{"compound": "CoGaGe2", "space_group": "I4/mmm", "method": "r2SCAN meta-GGA", "remark": "the magnetic order is undecided", "largest atomic moment [μB]": 0.99, "magnetisation [T]": 0.00, "size of the spin polarisation at Fermi level [%]": 0.00, "lead of parallel spins over the best other order [meV per magnetic atom]": -3}
{"compound": "Mn5O8", "space_group": "C2/m", "measured": "ordered moment 3.8 μB (for Mn, 9 K, neutron powder diffraction)", "method": "r2SCAN+U", "largest atomic moment [μB]": 4.10, "magnetisation [T]": 0.00, "lead of parallel spins over the best other order [meV per magnetic atom]": -1}
{"compound": "HfTiMn4", "space_group": "R3m", "method": "r2SCAN meta-GGA", "largest atomic moment [μB]": 2.85, "magnetisation [T]": 0.52, "size of the spin polarisation at Fermi level [%]": 39}
{"compound": "Fe3(HPO4)(H2PO4)(OH)6·6H2O", "space_group": "P1", "method": "r2SCAN+U+rVV10", "largest atomic moment [μB]": 4.04, "magnetisation [T]": 0.00, "lead of parallel spins over the best other order [meV per magnetic atom]": -89}
{"compound": "V3Se5", "space_group": "C2/c", "method": "r2SCAN+rVV10", "largest atomic moment [μB]": 1.73, "magnetisation [T]": 0.36, "size of the spin polarisation at Fermi level [%]": 97, "lead of parallel spins over the best other order [meV per magnetic atom]": 65}
{"compound": "TaCr2C2P", "space_group": "P63/mmc", "method": "r2SCAN meta-GGA", "largest atomic moment [μB]": 2.00, "magnetisation [T]": 0.72, "size of the spin polarisation at Fermi level [%]": 62, "lead of parallel spins over the best other order [meV per magnetic atom]": 28.8}
{"compound": "SnMo2O7", "space_group": "Pnma", "method": "r2SCAN+rVV10", "remark": "the magnetic order is undecided", "largest atomic moment [μB]": 0.11, "magnetisation [T]": 0.04, "size of the spin polarisation at Fermi level [%]": 29, "lead of parallel spins over the best other order [meV per magnetic atom]": 0.0}
{"compound": "Ba2ReO3N", "space_group": "Immm", "method": "r2SCAN meta-GGA", "largest atomic moment [μB]": 0.40, "magnetisation [T]": 0.00, "size of the spin polarisation at Fermi level [%]": 0.00, "lead of parallel spins over the best other order [meV per magnetic atom]": -65}
{"compound": "MoMn3As3", "space_group": "C2/m", "method": "r2SCAN+rVV10", "largest atomic moment [μB]": 3.76, "magnetisation [T]": 0.76, "size of the spin polarisation at Fermi level [%]": 7, "lead of parallel spins over the best other order [meV per magnetic atom]": -42}
{"compound": "Cr2CoGa", "space_group": "P3m1", "measured": "Cr2CoGa (phase not stated): saturation magnetisation 0.0528 T (possibly incomplete atomic order)", "method": "r2SCAN meta-GGA", "largest atomic moment [μB]": 3.10, "magnetisation [T]": 0.06, "size of the spin polarisation at Fermi level [%]": 47}
{"compound": "Sc6MnNi", "space_group": "Pnma", "method": "r2SCAN meta-GGA", "largest atomic moment [μB]": 3.63, "magnetisation [T]": 0.00, "size of the spin polarisation at Fermi level [%]": 0.00, "lead of parallel spins over the best other order [meV per magnetic atom]": -15}
{"compound": "CuIrO3", "space_group": "P2/m", "method": "r2SCAN meta-GGA", "largest atomic moment [μB]": 0.57, "magnetisation [T]": 0.00, "size of the spin polarisation at Fermi level [%]": 0.00, "lead of parallel spins over the best other order [meV per magnetic atom]": -51}
{"compound": "Ni2Pd7Te", "space_group": "C2/m", "method": "DFT (PBEsol)", "remark": "the magnetic order is undecided", "largest atomic moment [μB]": 0.77, "magnetisation [T]": 0.17, "size of the spin polarisation at Fermi level [%]": 29, "lead of parallel spins over the best other order [meV per magnetic atom]": 0.0}
{"compound": "Ra2BaIrO6", "space_group": "C2/m", "method": "r2SCAN meta-GGA", "largest atomic moment [μB]": 1.19, "magnetisation [T]": 0.00, "lead of parallel spins over the best other order [meV per magnetic atom]": -37}
{"compound": "MoMnGa8", "space_group": "Pm-3m", "method": "r2SCAN meta-GGA", "largest atomic moment [μB]": 1.28, "magnetisation [T]": 0.04, "size of the spin polarisation at Fermi level [%]": 44, "lead of parallel spins over the best other order [meV per magnetic atom]": 4}
{"compound": "Au2VSb", "space_group": "I4/mcm", "method": "r2SCAN+rVV10", "largest atomic moment [μB]": 2.14, "magnetisation [T]": 0.00, "size of the spin polarisation at Fermi level [%]": 0.00}
{"compound": "Cr2InSi", "space_group": "Amm2", "method": "r2SCAN meta-GGA", "remark": "the magnetic order is undecided", "largest atomic moment [μB]": 2.86, "magnetisation [T]": 0.30, "size of the spin polarisation at Fermi level [%]": 19, "lead of parallel spins over the best other order [meV per magnetic atom]": -228}
{"compound": "NaMn3V4O12", "space_group": "Im-3", "method": "r2SCAN+U", "largest atomic moment [μB]": 3.62, "magnetisation [T]": 1.05, "size of the spin polarisation at Fermi level [%]": 100, "lead of parallel spins over the best other order [meV per magnetic atom]": 28}
{"compound": "CuCdO2", "space_group": "P2/c", "method": "r2SCAN+U", "remark": "the magnetic order is undecided", "largest atomic moment [μB]": 0.67, "magnetisation [T]": 0.08, "lead of parallel spins over the best other order [meV per magnetic atom]": -20}
{"compound": "Gd4O5", "space_group": "Iba2", "method": "r2SCAN meta-GGA", "largest atomic moment [μB]": 6.90, "magnetisation [T]": 0.00, "lead of parallel spins over the best other order [meV per magnetic atom]": -17}
{"compound": "Mn2CoBe", "space_group": "P42/mnm", "method": "r2SCAN meta-GGA", "largest atomic moment [μB]": 3.34, "magnetisation [T]": 0.00, "size of the spin polarisation at Fermi level [%]": 0.00, "lead of parallel spins over the best other order [meV per magnetic atom]": -162}
{"compound": "TiCo5Bi", "space_group": "P4/mmm", "method": "r2SCAN meta-GGA", "remark": "the magnetic order is undecided", "largest atomic moment [μB]": 1.82, "magnetisation [T]": 0.75, "size of the spin polarisation at Fermi level [%]": 69}
{"compound": "HgCo4Te4", "space_group": "I4/mmm", "method": "r2SCAN+rVV10", "largest atomic moment [μB]": 1.57, "magnetisation [T]": 0.00, "size of the spin polarisation at Fermi level [%]": 0.00, "lead of parallel spins over the best other order [meV per magnetic atom]": -16}
{"compound": "Ba2CuO3", "space_group": "Immm", "method": "HSE06 hybrid DFT", "largest atomic moment [μB]": 0.62, "magnetisation [T]": 0.00}
{"compound": "SrMn2Ge", "space_group": "Pna21", "method": "r2SCAN meta-GGA", "largest atomic moment [μB]": 3.91, "magnetisation [T]": 0.03, "size of the spin polarisation at Fermi level [%]": 0.00, "lead of parallel spins over the best other order [meV per magnetic atom]": -171}
{"compound": "SrMn3O4", "space_group": "P21", "method": "r2SCAN+U", "largest atomic moment [μB]": 4.11, "magnetisation [T]": 0.00, "lead of parallel spins over the best other order [meV per magnetic atom]": -88.2}
{"compound": "Rb2PdCr2Te4", "space_group": "Fmmm", "method": "HSEsol", "largest atomic moment [μB]": 3.61, "magnetisation [T]": 0.00}
{"compound": "LuNiO2", "space_group": "C2/m", "method": "r2SCAN+U", "largest atomic moment [μB]": 0.94, "lead of parallel spins over the best other order [meV per magnetic atom]": -2}
{"compound": "Co6Ir", "space_group": "P63/m", "method": "r2SCAN meta-GGA", "largest atomic moment [μB]": 1.95, "magnetisation [T]": 1.71, "size of the spin polarisation at Fermi level [%]": 70, "lead of parallel spins over the best other order [meV per magnetic atom]": 128}
{"compound": "NiSi2O5", "space_group": "Pbam", "method": "r2SCAN+U", "largest atomic moment [μB]": 1.71, "magnetisation [T]": 0.00, "lead of parallel spins over the best other order [meV per magnetic atom]": -4}
{"compound": "Mg3RuO5", "space_group": "Cc", "method": "r2SCAN meta-GGA", "largest atomic moment [μB]": 0.97, "magnetisation [T]": 0.00, "lead of parallel spins over the best other order [meV per magnetic atom]": -38.2}
{"compound": "TiVCo", "space_group": "P4/nmm", "method": "r2SCAN meta-GGA", "largest atomic moment [μB]": 1.37, "magnetisation [T]": 0.00, "size of the spin polarisation at Fermi level [%]": 0.00, "lead of parallel spins over the best other order [meV per magnetic atom]": -6.8}